Simulation summary

ordered Zr0.5Ti0.5S2Br2 (C2)
functional: r2SCAN+D3(BJ)
volume: 25.3 Å³ per atom

Be5NbO6 (C2/m)
functional: SevenNet-l3i5 (machine-learned potential)
energy of formation: -1.85 eV per atom

CaPdAuGa2 (I-4m2)
functional: PET-OMat-S (machine-learned potential)
lowest optical phonon at the zone centre (negative if imaginary): 36.86 cm⁻¹

ordered Ba3Sn0.5Ge0.5O (Fm-3m)
functional: CAM-B3LYP
volume: 32.6 Å³ per atom

ordered Sn0.375Ge0.625 (P-4m2), biaxial ε_∥ = +0.75%, (110) plane
functional: PBEsol
remark: without LO-TO splitting
top optical phonon: 247 cm⁻¹

TiTa4Mo (C2/m), +0.75% uniaxial strain along [100]
functional: r2SCAN
volume: 17.5 Å³ per atom

Zr5VAu2 (P-4m2)
functional: rev-vdW-DF2
remark: not the ground state
density of states within about 0.2 eV of the Fermi level: 0.920 states/eV per atom
spin polarisation near the Fermi level: -14.43 %
largest spin moment on one atom: 1.002 μB

V2RhC (P63/mmc)
functional: MACE-MPA-0 (machine-learned potential)
volume: 11.9 Å³ per atom

ordered CdSe0.2Te0.8 (R3m), biaxial ε_∥ = -2%, (0001) plane
functional: HSE06
calculated band gap: 1.19 eV
experiment: unstrained CdSe0.2Te0.8 (alloy, F-43m): band gap 1.43 eV (photoluminescence)

LaFBr2 (P63/mmc), on the lattice of LaFI2
functional: HSE06+BSE
remark: doubtful
binding energy of the lowest direct exciton: 1.622 eV
energy of the lowest bright exciton: 3.853 eV
refractive index at 589 nm with excitons: 1.844

SrGa2SiN4 (I-42m)
functional: r2SCAN
lowest optical phonon at the zone centre (negative if imaginary): 183.3 cm⁻¹
mean lattice thermal conductivity at 300 K: 16.15 W/(m K)
lattice thermal conductivity across the c axis at 300 K: 18.38 W/(m K)
lattice thermal conductivity along the c axis at 300 K: 11.71 W/(m K)
mean lattice thermal conductivity at 300 K with a single isotope of each element: 16.36 W/(m K)

SrZrPd2 (P4/mmm), ε_biax = -1.5% in the (001) plane, all other strains zero
functional: PBEsol
density of states within about 0.2 eV of the Fermi level: 0.661 states/eV per atom
energy relative to the unstrained cell: 5.870 meV/atom
mean in-plane stress, positive in tension: -3.005 GPa